Simulation summary

crystal, symmetry, case, measured, functional, volume [Å³/atom]
Al₄CuNiIr₂, Cmmm, -, -, GGA-PBEsol, 12.9
monoclinic TaLaO₄, P2₁/c, -0.75% axial strain in the [100] direction, unstrained TaLaO4 (P21/c): volume 13.58 Å³/atom (diffraction), GGA-PBEsol, 13.4
CuLiO, I4/mmm, -, volume 11.50 Å³/atom (diffraction), PBEsol+D3(BJ), 10.8
karrooite (MgTi2O5), Cmcm, -, volume 11.37 Å³/atom (diffraction), PET-MAD-S 1.6 (machine-learned potential), 11.4
GaIn₃Sb₄, R3m, -, -, GGA-PBEsol, 33.1
Sn₂Fe₅MnGe₂, Cm, -, -, GGA-PBE, 14.9
4H-SiC, -, +2.4% (0001) biaxial strain, unstrained SiC (R3m): volume 10.33 Å³/atom (diffraction), non-SCC DFTB (tight binding), 11.0
InLiO₂, P6₃/mmc, -, -, DFT-LDA, 13.0
δ′-Ti2N, I41/amd, -, volume 12.58 Å³/atom (diffraction), SevenNet-l3i5 (machine-learned potential), 12.8
L10 GaMn, P4/mmm, -, -, CHGNet 0.3.0 (machine-learned potential), 13.7
InAlN2, R-3m, -, -, GGA-PBEsol, 10.4
AlScGa₂O₆, R3, "R3 ordered phase, 75% dissimilar pairs", -, GGA-PBEsol, 9.8